Calculated properties

DFT (PBE) gives the Fe$_{2}$NiNO(110) surface (space group I4mm) (5.9 Å film) an electron work function of 4.30 eV. DFT (r2SCAN) gives the Sn$_{2}$Si$_{3}$C$_{2}$Ge$_{3}$(11$\bar{2}$0) surface (space group R3m) (5.6 Å film) an E$_{surf}$ of 0.67 J/m2. PET-OMat-S (machine-learned potential) gives ZrPtSe$_{2}$Te$_{2}$ (space group Pm) (remark: doubtful: it includes the strain energy of another functional's geometry) a ΔE$_{f}$ of -0.70 eV per atom. PBE0@PBE predicts that the (111) surface of Na2Te (space group Fm-3m) (16.4 Å film) has an electron affinity (EA) of 1.32 eV. DFT (PBE) gives a $\mathrm{V_{C}}^{×}$ center in TaC (tantalum carbide) (space group P6$_{3}$/mmc) (32-atom cell, C-rich) a ΔE$_{f}$ of 1.63 eV. DFT (LDA) predicts that a 2D form of Al$_{2}$InGaTeSe$_{3}$ (space group Cm) (4 layers) (remark: doubtful) has a valence band maximum below the vacuum level of 5.76 eV. DFT (PBE) predicts that Hf2CN (space group Pmmn) has a V/N of 12.1 Å3/atom. DFT (PBEsol) predicts that Ge substituting for As in Cu4SbAs (space group P4mm) (1 in 4) has a density of electronic states g(E) within roughly 0.4 eV on either side of the Fermi level of 0.297 states/eV per atom. DFT (PBE) gives Sc$_{4}$InGa (space group P$\bar{6}$m2) a ΔE$_{f}$ of -0.42 eV per atom. HSE06@PBE gives a 2D form of γ-indium monoselenide (1 layer) a valence band maximum below the vacuum level of 6.45 eV. DFT (LDA) gives the PdNiGe$_{2}$(010) surface (space group Pmc2$_{1}$) (11.9 Å film) an average nearest-neighbor distance ⟨d$_{NN}$⟩ of 2.371 Å, an extent of the slab's atomic coordinates along the surface normal of 10.58 Å and a smallest interatomic separation of 2.317 Å. PBE+D3(BJ) predicts that a neutral Ga interstitial in InGa3Te2Se2 (space group P3m1) (32-atom cell) has a maximum host-atom displacement Δr$_{max}$ of 0.251 Å. DFT (PBEsol) predicts that GaAl3N4 (space group C222) (under -2.4% of biaxial strain in the (110) plane ({100} on the underlying cubic axes)) has a theoretical largest energy gap near the Fermi level of 2.988 eV and a theoretical HOMO-LUMO energy gap ΔE$_{HL}$ of 2.988 eV. In the lab, GaAl3N4 (alloy, P63mc) shows a band gap of 5.2 eV (film, doped, 295 K, photoluminescence). PET-OMAD-S+D3(BJ) (machine-learned potential) gives the Ga$_{4}$Al$_{2}$Sb$_{3}$As$_{3}$(010) surface (space group Cm) (6.3 Å film) an E$_{surf}$ of 0.85 J/m2. PBE0@PBE gives the cotunnite-type barium bromide(001) surface (4.9 Å film) a theoretical bandgap energy of 6.96 eV. SevenNet-l3i5 (machine-learned potential) gives the monoclinic zinc tungstate(010) surface (11.6 Å film) an E$_{surf}$ of 0.32 J/m2. DFT (r2SCAN) gives In$_{3}$As$_{2}$Sb (space group P3m1) a lattice constant a of 4.427 Å and a lattice constant c of 10.86 Å. PBE+D4 predicts that δ-GaSe (space group P63mc) has a V/N of 24.1 Å3/atom. Experimentally, it has a volume of 24.41 Å³/atom (diffraction). Tersoff (force field) gives Si$_{3}$Ge$_{5}$ (space group P$\bar{4}$3m) a V/N of 21.6 Å3/atom. r2SCAN+rVV10 predicts that CrO$_{3}$ (chromium trioxide) (space group Ama2) has a lattice constant a of 5.684 Å, a lattice constant b of 8.256 Å and a lattice constant c of 4.683 Å. In experiments on it, a = 5.743, b = 8.557, c = 4.789 Å (diffraction, on the paper's own axes). HSE06+D3(BJ) gives the antifluorite magnesium germanide(111) surface (space group Fm$\bar{3}$m) (11.0 Å film) a theoretical direct band gap of 1.366 eV. Experimentally, bulk Mg2Ge (Fm-3m) has a smallest direct gap of 1.64 eV. DFT (PBE) predicts that InAl$_{2}$PAs$_{2}$ (space group Imm2) has a ΔE$_{f}$ of -0.41 eV per atom. HSE06@PBE gives the InGaAlN$_{3}$(11$\bar{2}$0) surface (space group P3m1) (9.9 Å film) a theoretical bandgap energy of 1.97 eV. SevenNet-0 (machine-learned potential) gives Ge2BiSbTeSe4 (space group Cm) a V/N of 28.9 Å3/atom.